Computed values

formula & symmetry & system & functional & result & observed \\
\hline
NbFeSb & F-43m & - & PBE & lattice parameter a 5.953 Å & a = 5.949 Å (polycrystal, 95.1% dense, X-ray diffraction) \\
GeSi11 & P-4m2 & substitutional Al impurity at the Si site (AlSi) (site 3 of 6), x_Al = 4.55% & PBE & lattice parameter a 3.883 Å; c 16.63 Å; ⟨dNN⟩ (dopant site, 4-fold coordination) 2.451 Å; ΔV_atom/V_atom 1.117 % & - \\
Ge5Si7 & P3m1 & Al substituting for Ge (site 5 of 5), 20% Al & PBEsol & lattice parameter a 3.871 Å; c 19.71 Å; ⟨dNN⟩ (dopant site, 4-fold coordination) 2.503 Å; ΔV_atom/V_atom 0.528 % & - \\
delta-AuSn & - & - & PBEsol & lattice parameter a 4.336 Å; c 5.538 Å; crystallographic density Dx 11.63 g/cm^3; mean NN distance 2.815 Å; minimum atomic pair distance r_min 2.769 Å & a = 4.322, c = 5.523 Å (NiAs type, 298 K), density 11.74 g/cm³ (δ, NiAs type) \\